{"compound": "CuAu-ordered Ga₂AsP", "method": "revPBE+D3(BJ)", "calculated lowest direct band-gap energy E_dir [eV]": 1.161, "lab value": "GaP0.5As0.5 (alloy, F-43m): smallest direct gap = 2.04 eV (polycrystal, 1e+17 carriers per cm³, 300 K, electroreflectance)"}
{"compound": "HgCdS₂", "space_group": "#156", "method": "HSE06@PBE", "calculated lowest direct band-gap energy E_dir [eV]": 1.146}
{"compound": "rock-salt BaS", "space_group": "Fm-3m", "method": "HSE06 hybrid DFT", "calculated lowest direct band-gap energy E_dir [eV]": 3.269, "lab value": "smallest direct gap = 3.94 eV (NaCl structure, 2 K, at X)"}
{"compound": "zincblende cadmium sulfide", "system": "+0.75% biaxial strain in the (110) plane", "method": "r2SCAN meta-GGA", "calculated lowest direct band-gap energy E_dir [eV]": 1.547, "lab value": "unstrained CdS (sphalerite, F-43m): band gap = 2.42 eV (298 K)"}
{"compound": "CdZnS2", "space_group": "P-4m2", "method": "HSE06@PBE", "calculated lowest direct band-gap energy E_dir [eV]": 2.526}
{"compound": "zincblende boron nitride", "system": "-1.5% biaxial strain in the (001) plane", "method": "HSE06@PBE", "calculated lowest direct band-gap energy E_dir [eV]": 10.60, "lab value": "BN (hexagonal (layered), P63/mmc): smallest direct gap = 6.42 eV (film, 300 K, photocurrent excitation spectroscopy)"}
{"compound": "half-Heusler ScPdSb", "method": "HSE06 hybrid DFT", "calculated lowest direct band-gap energy E_dir [eV]": 1.506}
{"compound": "diamond (carbon)", "system": "+0.8% biaxial strain in the (001) plane", "method": "GW (G₀W₀@PBE)", "calculated lowest direct band-gap energy E_dir [eV]": 7.136, "lab value": "unstrained C (Fd-3m): smallest direct gap = 7.3 eV (ultraviolet reflectance with Kramers-Kronig analysis)"}
{"compound": "antifluorite rubidium selenide", "space_group": "#225", "system": "+2.4% biaxial strain in the (001) plane", "method": "GW (G₀W₀@PBE)", "calculated lowest direct band-gap energy E_dir [eV]": 3.489}
{"compound": "lithium fluoride (LiF)", "system": "+1% biaxial strain in the (111) plane", "method": "PBE0@PBE", "calculated lowest direct band-gap energy E_dir [eV]": 12.09, "lab value": "unstrained LiF (Fm-3m): band gap = 13.6 eV (direct, at zone centre)"}
{"compound": "3C-silicon carbide", "system": "at 5 GPa", "method": "r2SCAN meta-GGA", "calculated lowest direct band-gap energy E_dir [eV]": 5.101, "lab value": "SiC (cubic, F-43m) at ambient pressure: smallest direct gap = 6.0 eV (300 K)"}
{"compound": "zinc-blende CdTe", "space_group": "F-43m", "method": "HSE06 hybrid DFT", "calculated lowest direct band-gap energy E_dir [eV]": 1.569, "lab value": "band gap = 1.45 eV (cubic)"}
{"compound": "defect chalcopyrite cadmium gallium selenide", "method": "HSE06@PBE", "calculated lowest direct band-gap energy E_dir [eV]": 2.263, "lab value": "smallest direct gap = 2.5 eV (photoconductivity)"}
{"compound": "α-calcium fluoride", "system": "-3% biaxial strain in the (001) plane, other dimensions held", "method": "DFT (PBE)", "calculated lowest direct band-gap energy E_dir [eV]": 7.630, "lab value": "unstrained CaF2 (fluorite, Fm-3m): smallest direct gap = 11.7 eV (single crystal, Γ15-Γ1 interband transition, above exciton peak, reflection spectra)"}
{"compound": "B1 lead selenide", "method": "HSE06 hybrid DFT", "calculated lowest direct band-gap energy E_dir [eV]": 0.734, "lab value": "smallest direct gap = 0.29 eV (rocksalt, 300 K)"}
{"compound": "alpha-LiMgP", "method": "SCAN", "calculated lowest direct band-gap energy E_dir [eV]": 3.188}